First-principles data

## trigonal Cd2BaP2 (space group P-3m1, #164)
GGA-PBE results
computed smallest direct gap: 0.679 eV
experiment: band gap = 1.51 eV (extrapolated with Varshni's formula, for 0 K, by photoluminescence)